First-principles data

We ran PET-MAD-S 1.6+D3(BJ) (machine-learned potential) on a two-dimensional structure of HfSSe (space group C2/m) (2-layer stack) and found that its cleaving energy is 0.3 J/m². We ran PBE+D3(BJ) on RuPd4AlI2 (space group I4/mmm) and found that its N(E) within ~0.4 eV of EF is 0.761 states/eV per atom. When In₃PAs₂ (space group P3m1) is calculated with HSE06, the calculated energy gap is 0.7 eV. Experiment gives In3PAs2 (alloy, F-43m) a band gap of 0.7 eV (0 K, transmission edge and photoluminescence). When the Zn₂CdMgO₄ (11-20) surface (space group P3m1) (8.3 Å thick film) is calculated with LDA, the IP is 5.7 eV. We ran PBEsol on a (0001)-oriented film of Ga₃Pt₂ (thickness ≈ 10 Å, In substituted for the outermost Ga) and found that its vacuum work function is 3.8 eV. When BiSb₃Se₃Te₃ (space group Cm) is calculated with r2SCAN+D3(BJ), the enthalpy of formation is -0.2 eV per atom. When CaSiGe (space group R3m) is calculated with rSCAN (remark: doubtful: it includes the strain energy of another functional's geometry), the mixing enthalpy with respect to R-3m CaSi₂ and R-3m CaGe₂ is 11.86 meV atom⁻¹. We ran PBEsol on HfCoGa (space group P-62m) and found that its a-axis lattice constant is 6.835 angstrom, its lattice parameter c is 3.261 angstrom, its mass density is 11.60 g/cm3, its avg. NN distance rNN is 2.530 angstrom and its average distance from Co to its 9 nearest neighbors is 2.588 angstrom. We ran MACE-MPA-0 (machine-learned potential) on Al₄GaSb₅ (space group R3m) and found that its compression modulus is 53 GPa. When Ga₅In₃As₈ (space group Amm2) is calculated with LDA, the a-axis lattice constant is 4.081 angstrom, the cell parameter along the b axis is 16.32 angstrom and the lattice parameter c is 11.57 angstrom. When Pb substituting for In in B1 indium(III) nitride (1 out of 16) is calculated with SevenNet-l3i5 (machine-learned potential), the substitutional energy is 1.6 eV. We ran PET-OMat-S (machine-learned potential) on a neutral Ga vacancy (site 2 of 5) in Ga₅InP₂As₄ (space group P3m1) (36-atom supercell, referenced to the pure elements) and found that its defect formation enthalpy ΔHf is 3.3 eV. When HfNbSe4 (space group P2/m) is calculated with PBE, the N(E) within ~0.2 eV of EF is 0.422 states/eV per atom. We ran SevenNet-0 (machine-learned potential) on the L10 GaMn (101) surface (8.7 Å thick film) and found that its E_surf is 1.2 J/m². When the (100) surface of Mg2Cd2HgTeSe4 (space group C2) (4.8 Å film) is calculated with optB88-vdW, the IP is 5.8 eV. When a neutral Mg vacancy in ZnHgMg₂O₄ (space group P4/mmm) (32-atom supercell, referenced to the pure elements) is calculated with PBEsol, the defect formation enthalpy ΔHf is 3.8 eV. When ilmenite-type zinc metagermanate (space group R-3) is calculated with PBE, the volume is 10 Å^3/atom. When Al₁₀MoNb (space group R-3) is calculated with SCAN, the N(E) within ~0.4 eV of EF is 0.216 states/eV per atom. When a (101)-oriented surface of TaSi₂ (tantalum disilicide) (space group I4/mmm) (9.1 Å thick film) is calculated with PBEsol, the N(E) within ~0.2 eV of EF is 0.510 states/eV per atom. We ran PBEsol on the (100) surface of Ag2NiSn (space group P4/nmm) (6.2 Å film) and found that its avg. NN distance rNN is 2.638 angstrom, its extent of the slab's atomic coordinates along the surface normal is 4.365 angstrom and its shortest interatomic distance is 2.509 angstrom. We ran PET-MAD-S 1.6 (machine-learned potential) on InB2AlP4 (space group Amm2) and found that its compression modulus is 104 GPa. We ran PBEsol on a neutral Te vacancy (next to 1 Te and 2 Zr) in a sheet of ZrTe5 (36-atom cell) (remark: doubtful: the k-points may have missed a band edge, or a crossing of bands) and found that its CBM depth below vacuum is 4.5 eV. We ran PBEsol on the Al₂Sc₃N₅ (110) surface (space group I4/mmm) (8.7 Å thick film) and found that its CBM depth below vacuum is 2.8 eV. When AgCo (space group R-3m) is calculated with WC, the N(E) within ~0.2 eV of EF is 1.079 states/eV per atom, the Fermi velocity averaged over the Fermi surface is 3.335 10⁵ m/s, the electron spin polarization in an energy window around EF is -72.51 % and the maximum local spin moment is 1.770 μ_B.